Calculated properties

Ca4U2O9 [P-3c1] | r²SCAN+U | mean atomic volume: 14.9 A^3/atom
manganese(II) iodate [P21] | r2SCAN meta-GGA | mean atomic volume: 15.4 A^3/atom
CaCdPH [P63mc] | r2SCAN meta-GGA | mean atomic volume: 19.0 A^3/atom
Sc4AuGa12 [Im-3m] | r2SCAN meta-GGA | mean atomic volume: 17.3 A^3/atom
Cs2RbInP2 [Ibam] | r²SCAN+rVV10 | mean atomic volume: 35.2 A^3/atom
Ba4Ca3 [I4/mmm] | r2SCAN meta-GGA | mean atomic volume: 56.6 A^3/atom
Tl2U2O7 [C2/m] | r2SCAN meta-GGA | mean atomic volume: 18.2 A^3/atom
TlGaI4 [P21/c] | r²SCAN+rVV10 | mean atomic volume: 40.8 A^3/atom
TaMnRh6 [P4/mmm] | r2SCAN meta-GGA | mean atomic volume: 14.1 A^3/atom
Au4SnSb [P1] | r2SCAN meta-GGA | mean atomic volume: 22.3 A^3/atom
BiIrTe [P21/c] | r²SCAN+rVV10 | mean atomic volume: 24.3 A^3/atom
Rb4Mg3F10 [I4/mmm] | r2SCAN meta-GGA | mean atomic volume: 14.5 A^3/atom
Pb5Cu(SeO3)4Cl4 [C2/c] | r2SCAN meta-GGA | mean atomic volume: 18.1 A^3/atom; vs expt.: volume = 18.39 Å³/atom (diffraction)
RbNb3O6(TeO3)2 [Pbcm] | r2SCAN meta-GGA | mean atomic volume: 14.7 A^3/atom
MgPt5Ge [P4/mmm] | r2SCAN meta-GGA | mean atomic volume: 15.8 A^3/atom
Rb3Cu2Cl7 [Ccce] | r²SCAN+U+rVV10 | mean atomic volume: 26.0 A^3/atom; vs expt.: volume = 26.95 Å³/atom (diffraction)
Ca2Ni2Ga [C2/c] | r2SCAN meta-GGA | mean atomic volume: 19.0 A^3/atom
quadruple perovskite PrCu3Mn4O12 [Im-3] | r²SCAN+U | mean atomic volume: 9.8 A^3/atom
TaRhIrPt [Pmmm] | r2SCAN meta-GGA | mean atomic volume: 14.9 A^3/atom
CsTlMgBr6 [P312] | r²SCAN+rVV10 | mean atomic volume: 37.9 A^3/atom
C13H18N2O3 [P21] | r²SCAN+rVV10 | mean atomic volume: 8.8 A^3/atom
C12H28O4P2PtS4 [P-1] | r²SCAN+rVV10 | mean atomic volume: 10.3 A^3/atom
CuTc2O8 [P-1] | r²SCAN+rVV10 | mean atomic volume: 14.1 A^3/atom
SrLaZn2Si2 [P-3m1] | r2SCAN meta-GGA | mean atomic volume: 23.2 A^3/atom